Calculated properties

DFT (PBEsol) run on Sc2InN3 (P-3m1, no. 164), +2% biaxial (10-10) strain at constant perpendicular cell length finished: ε_s = 58.4
DFT (PBEsol) run on ZB indium monophosphide (remark: doubtful) finished: ε_s = 15.1 [measured: static permittivity 12.6 (zincblende, 300 K)]
DFT (PBE) run on MgCl2 (anhydrous magnesium chloride) (P42/mnm, no. 136), +2% equibiaxial strain in (001) (remark: doubtful) finished: ε_s = 11.2
DFT (PBEsol) run on Zr4CoIr3Sb4 (P-43m), on the lattice of Ti4CoIr3Sb4 finished: ε_s = 21.2
DFT (PBEsol) run on In2GaAlO6 (R3, no. 146) finished: ε_s = 13.2
DFT (PBEsol) run on K5CuSb2 (R-3m, no. 166), +1.2% equibiaxial strain in (0001) (remark: doubtful) finished: ε_s = 15.5
DFT (LDA) run on LiH (lithium hydride) (Fm-3m, no. 225) finished: ε_s = 14.1 [measured: static permittivity 13.2 (298 K, 6Li isotope)]
DFT (PBEsol) run on GaAl2As3 (Imm2), at 3 GPa finished: ε_s = 12.2
DFT (PBEsol) run on α-rhombohedral elemental boron, strained +3.6% in shear between [1-100] and [0001] finished: ε_s = 9.7 [measured: unstrained B (phase not stated): static permittivity 12 (at radio frequencies, approximate)]
DFT (r2SCAN) run on zircon-type thorium orthogermanate finished: ε_s = 13.7
DFT (PBE) run on RbCdF3 (rubidium trifluorocadmate) (Pm-3m, no. 221), in the CsCdF3 lattice finished: ε_s = 19.9
DFT (PBEsol) run on 4H-carborundum, pressure 12 GPa, P63mc form 1 before optimization finished: ε_s = 10.4 [measured: SiC (4H, P63mc) at ambient pressure: static permittivity 10.2]
DFT (PBEsol) run on YNbO4 (yttrium orthoniobate) (P2/c, no. 13), +2% equibiaxial strain in (010) finished: ε_s = 18.3
DFT (PBE) run on low cristobalite (silicon(IV) oxide), -1% axial strain in the [001] direction finished: ε_s = 4.0 [measured: unstrained SiO2 (cristobalite, P41212): static permittivity 3.81 (ceramic, microwave frequency)]
DFT (PBE) run on Mg4SnSiO8 (F-43m, no. 216), +3% biaxial (001) strain at constant perpendicular cell length finished: ε_s = 12.4
DFT (PBE) run on HfPtSi (F-43m, no. 216) finished: ε_s = 19.4
DFT (PBEsol) run on NaI (sodium iodide) (Fm-3m, no. 225) finished: ε_s = 7.2 [measured: static permittivity 7.28 (293 K)]
DFT (PBE) run on YPS4 (yttrium thiophosphate) (I-4, no. 82) finished: ε_s = 13.6
DFT (PBEsol) run on InScN2 (P3m1, no. 156), -2% axial strain in the [1-100] direction finished: ε_s = 12.9
r²SCAN+D4 run on w-boron nitride finished: ε_s = 6.8 [measured: BN (cubic): static permittivity 7.1 (polycrystal, 298 K, hot-pressed compact of crystallites, infrared reflectivity oscillator analysis)]
DFT (PBEsol) run on Mg2TiSiO6 (Cm, no. 8) finished: ε_s = 8.8
DFT (PBEsol) run on Na6S5O (P31m, no. 157), -1% equibiaxial strain in (0001) (remark: doubtful) finished: ε_s = 8.2
DFT (PBEsol) run on InAlN2 (R3m, no. 160), at a pressure of 3 GPa (remark: doubtful) finished: ε_s = 10.9
DFT (PBE) run on CsLiH4SO5 (Cm), -1.5% biaxial strain in the (001) plane finished: ε_s = 6.1